Benchmark for β-tridymite SiO2 (P63/mmc)

### Lattice constant c
| source | value | notes |
|---|---|---|
| DFT-r2SCAN | 8.541 Å | calculated |
| DFT-PBEsol | 8.583 Å | calculated |
| DFT-PBE | 8.616 Å | calculated |
| DFT-HSE06 | 8.537 Å | calculated |
| lab | 8.18 Å | α-tridymite, hexagonal cell |
| lab | 8.22 Å | high tridymite, high-temperature form |
| lab | 8.25 Å | high tridymite (hexagonal), high-temperature form, called alpha in source |
| lab | 8.256 Å | tridymite |

### Lattice constant a
| source | value | notes |
|---|---|---|
| DFT-PBEsol | 5.259 Å | calculated |
| DFT-PBE | 5.279 Å | calculated |
| DFT-r2SCAN | 5.236 Å | calculated |
| DFT-HSE06 | 5.231 Å | calculated |
| lab | 5.01 Å | α-tridymite, hexagonal cell |
| lab | 5.04 Å | high-tridymite |
| lab | 5.03 Å | high tridymite, above 200 C |
| lab | 5.05 Å | tridymite, hexagonal HC, high-temperature form, exists above 465 C |

### Volume
| source | value | notes |
|---|---|---|
| PET-OMAD-S (machine-learned potential) | 17.13 Å³/atom | calculated |
| DFT-HSE06 | 16.86 Å³/atom | calculated |
| PBE+D3(BJ) | 17.24 Å³/atom | calculated |
| revPBE+D3(BJ) | 17.23 Å³/atom | calculated |
| DFT (LDA) | 16.88 Å³/atom | calculated |
| Tersoff (force field) | 18.23 Å³/atom | calculated |
| DFT-r2SCAN | 16.9 Å³/atom | calculated |
| DFT-PBE | 17.33 Å³/atom | calculated |
| DFT-PBEsol | 17.13 Å³/atom | calculated |
| CHGNet 0.3.0 (machine-learned potential) | 17.29 Å³/atom | calculated |
| PET-OMat-S+D3(BJ) (machine-learned potential) | 17.17 Å³/atom | calculated |
| Vashishta (force field) | 17.14 Å³/atom | calculated |
| non-SCC DFTB (tight binding) | 16.21 Å³/atom | calculated |
| SevenNet-l3i5 (machine-learned potential) | 17.29 Å³/atom | calculated |
| lab | 15.23 Å³/atom | diffraction |

### Density
| source | value | notes |
|---|---|---|
| DFT-PBE | 1.919 g/cm³ | calculated |
| DFT-PBEsol | 1.941 g/cm³ | calculated |
| DFT-r2SCAN | 1.968 g/cm³ | calculated |
| DFT-HSE06 | 1.973 g/cm³ | calculated |
| lab | 2.2 g/cm³ | high tridymite, high-temperature form |
| lab | 2240 kg/m³, or 2.24 g/cm³ | β-tridymite, high-temperature form |